We ran r2SCAN on In2SSeTe [#8] and found that its calculated direct gap Eg,dir is 0.855 eV.

When SbTe [#139] is calculated with r²SCAN-L, the ΔEf is 0.04 eV atom⁻¹.

When GeSb3 [#166] is calculated with SevenNet-l3i5 (machine-learned potential), the lowest q = 0 optical phonon frequency ν_opt (minus sign if imaginary) is 46.77 cm⁻¹.

We ran PBEsol on ordered LiGeAs0.25P0.75 [#160] and found that its cell volume per atom is 18.4 Å³ per atom.

When ordered IrGa0.2Al0.8 [#123] is calculated with PET-MAD-S 1.6 (machine-learned potential), the C44 is 123.5 GPa, the Poisson's ratio from the Hill-averaged bulk and shear moduli is 0.274, the speed of sound (longitudinal, polycrystalline) is 4.995 km/s, the transverse sound velocity vt of the polycrystalline aggregate is 2.788 km/s and the ΘD (elastic) is 387.6 K.

When Al5N2P2As [#160] (uniaxial strain ∥ [1-100]: -3%) is calculated with optB88-vdW, the density of states within about 0.2 eV of the Fermi energy is 0.046 states/eV per atom.

We ran HSE06 on KMgBi [P4/nmm] (at 4 GPa) and found that its calculated direct gap Eg,dir is 1.461 eV. In the lab, KMgBi (P4/nmm) at ambient pressure shows a band gap of 0.02 eV (single crystal, 5.2 K, scanning tunnelling spectroscopy).

We ran PBE0 on LiVOsPb [#216] and found that its calculated direct gap Eg,dir is 1.935 eV.

When Sc2ZnSi2 [#127] is calculated with HSE06 (remark: doubtful: it includes the strain energy of another functional's geometry), the ΔEf is -0.73 eV atom⁻¹.

We ran LDA on CaMgBiI [#166] and found that its cell volume per atom is 32.4 Å³ per atom.

When Lu2YAlO6 [#148] is calculated with PBEsol, the directionally averaged hole effective mass (harmonic mean) is 1.979 m_0, the Voigt–Reuss–Hill shear modulus is 74.26 GPa, the Young's modulus (Voigt–Reuss–Hill average) is 190.0 GPa, the C11 is 330.6 GPa and the C12 is 127.4 GPa.

When ZnNbCu4 [F-43m] (on the lattice of MgNbCu4) is calculated with PET-OMat-S (machine-learned potential) (remark: without LO-TO splitting), the highest optical phonon frequency at Γ is 329 cm⁻¹.

We ran PBEsol on Rb2LaScS4 [P2/m] and found that its bulk modulus B is 46 GPa.

We ran LC-ωPBE on Cd2HfSnO6 [#146] (+3% biaxial strain in (0001), no Poisson relaxation) and found that its calculated direct gap Eg,dir is 8.601 eV.

When Zr3Cu4Ga2 [#189] is calculated with PBEsol, the cell volume per atom is 15.6 Å³ per atom.

When Ba4SbP [P4/mmm] (on the lattice of Ba4AsP) is calculated with HSE06, the calculated band-gap energy is 0.00 eV.

When ScZrV2Bi2 [#107] (with the lattice vectors of ScZrV2Sb2) is calculated with WC, the density of states within about 0.2 eV of the Fermi energy is 0.595 states/eV per atom.

We ran LDA (VWN)+SOC on NbPt2 [Fd-3m] (on the lattice of NbCo2) and found that its density of states within about 0.2 eV of the Fermi energy is 0.801 states/eV per atom.

When CO2 (carbon dioxide) [#136] (pressure: 2 GPa) is calculated with PBEsol+D3(BJ), the cell volume per atom is 11.9 Å³ per atom. Experiment gives CO2 (Pa-3) at ambient pressure a volume of 14.82 Å³/atom (150 K, diffraction).

When Ta3CrMo2 [#123] (with the lattice vectors of Ta3WMo2) is calculated with r2SCAN, the lowest q = 0 optical phonon frequency ν_opt (minus sign if imaginary) is 57.33 cm⁻¹.

When GaAlB2N4 [R3m] (-1% biaxial strain in the (0001) plane) is calculated with PBEsol (remark: without LO-TO splitting), the highest optical phonon frequency at Γ is 1153 cm⁻¹.

We ran PBEsol on rhombohedral perovskite potassium metaniobate ((11-20) biaxial strain, ε = -1%) and found that its cell volume per atom is 12.7 Å³ per atom. Experiment gives unstrained KNbO3 (P4mm) a volume of 12.98 Å³/atom (diffraction).

We ran MACE-MPA-0 (machine-learned potential) on Co2IrAl3 [#123] and found that its C44 is 131.0 GPa, its Poisson's ratio from the Hill-averaged bulk and shear moduli is 0.268, its speed of sound (longitudinal, polycrystalline) is 6.441 km/s, its transverse sound velocity vt of the polycrystalline aggregate is 3.627 km/s and its ΘD (elastic) is 520.1 K.

We ran SOGGA on ZrGa2 [#191] (+1.5% shear deformation between [0001] and [11-20]) (remark: without LO-TO splitting) and found that its highest optical phonon frequency at Γ is 303 cm⁻¹.